How well do first-principles methods describe cubic K3Sb?

### Band gap
| source | value | notes |
|---|---|---|
| lab | 1.4 eV | cubic, p-type photocathode |
| HSE06@PBE | 1.45 eV | calculated |
| RPBE | 0.59 eV | calculated |
| r²SCANh | 1.71 eV | calculated |
| HSE06 hybrid DFT | 1.47 eV | calculated |
| GW (G₀W₀@PBEsol) | 1.50 eV | calculated |
| mBJ | 2.08 eV | calculated |
| GW (G₀W₀@PBE) | 1.44 eV | calculated |
| GGA-PBEsol | 0.86 eV | calculated |
| GGA-PBE | 0.80 eV | calculated |
| DFT-LDA | 0.96 eV | calculated |
| WC | 0.88 eV | calculated |
| HSE03 | 1.16 eV | calculated |
| r2SCAN meta-GGA | 1.33 eV | calculated |
| GW (G₀W₀@LDA) | 1.36 eV | calculated |

### Density
| source | value | notes |
|---|---|---|
| lab | 2.59 g/cm³ | cubic, BiF3 type, X-ray density |
| GGA-PBE | 2.54 g/cm³ | calculated |
| GGA-PBEsol | 2.681 g/cm³ | calculated |
| DFT-LDA | 2.89 g/cm³ | calculated |
| r2SCAN meta-GGA | 2.63 g/cm³ | calculated |
| r²SCAN+rVV10 | 2.7 g/cm³ | calculated |
| r²SCANh | 2.64 g/cm³ | calculated |

### Volume
| source | value | notes |
|---|---|---|
| lab | 38.29 Å³/atom | diffraction |
| PET-OMAD-S (machine-learned potential) | 36.8 Å³/atom | calculated |
| SevenNet-l3i5 (machine-learned potential) | 39.5 Å³/atom | calculated |
| PET-MAD-S 1.6 (machine-learned potential) | 37.42 Å³/atom | calculated |
| WC | 36.57 Å³/atom | calculated |
| optB88-vdW | 37.04 Å³/atom | calculated |
| GGA-PBEsol | 36.65 Å³/atom | calculated |
| the RPA on the volume (on r²SCAN's orbitals) | 36.9 Å³/atom | calculated |
| MACE-MPA-0 (machine-learned potential) | 37.46 Å³/atom | calculated |
| RPBE | 41.87 Å³/atom | calculated |
| GGA-PBE | 39.14 Å³/atom | calculated |
| DFT-LDA | 34.33 Å³/atom | calculated |
| SevenNet-l3i5+D3(BJ) (machine-learned potential) | 37.15 Å³/atom | calculated |
| r2SCAN meta-GGA | 37.82 Å³/atom | calculated |
| r²SCAN+rVV10 | 36.81 Å³/atom | calculated |

### Lattice constant a
| source | value | notes |
|---|---|---|
| lab | 8.493 Å | powder |
| lab | 8.5 Å | cubic DO3 |
| lab | 8.49 Å | - |
| GGA-PBE | 8.502 Å | calculated |
| GGA-PBEsol | 8.398 Å | calculated |
| r2SCAN meta-GGA | 8.459 Å | calculated |
| DFT-LDA | 8.19 Å | calculated |